Computed values

Formula, Symmetry, Case, experimental value, Functional, Volume [Å3/atom]
AlSiGeTaO₈, "I4̄m2, no. 119", under biaxial strain of +0.5% in the (001) plane, -, DFT-LDA, 10.0
Sn5S2Se3, C2/m, -, -, DFT (PBEsol), 25.2
GaAl₂P₂As, "Imm2, no. 44", -, -, PET-OMat-S (machine-learned potential), 21.7
CSi₇, "Cm, no. 8", under biaxial strain of +1.5% in the (001) plane, -, r2SCAN meta-GGA, 17.7
ScYAl₂O₆, "I4̄2m, no. 121", -, -, DFT (PBEsol), 9.7
Cd₅SeTe₄, "I4/mmm, no. 139", [110] axis strained uniaxially by -1%, -, SevenNet-l3i5 (machine-learned potential), 27.8
IrNiGeSi, Pmc21, -, -, r2SCAN meta-GGA, 13.8
α-NiS, "P6₃/mmc, no. 194", under biaxial strain of -2.4% in the (0001) plane, unstrained NiS (P63/mmc): volume = 13.60 Å³/atom (diffraction), PET-OMat-S (machine-learned potential), 13.0
α-quartz SiO2, P3221, -1% biaxial strain in the (0001) plane, unstrained SiO2 (P3221): volume = 12.54 Å³/atom (diffraction), Vashishta (force field), 12.4
cinnabar-type HgO, P3121, -, HgO (Imm2): volume = 16.13 Å³/atom (diffraction), PBE+D3(BJ), 16.8
Ge₃C, "P2/m, no. 10", under biaxial strain of +1.2% in the (001) plane, -, DFT (PBE), 18.6
SnMoO₅, "Amm2, no. 38", at 15 GPa, -, DFT (PBEsol), 12.9
AuSbO₂, "R3̄m, no. 166", -, -, DFT (PBE), 17.7
Tl₃AsS₃, "R3m, no. 160", at 1.5 GPa, Tl3AsS3 (R3m) at ambient pressure: volume = 26.41 Å³/atom (diffraction), DFT (PBEsol), 24.4
KBiHf2O6, Amm2, -, -, RPBE, 14.8
NaSrSn₂O₆, "Cmmm, no. 65", -, -, r2SCAN meta-GGA, 13.1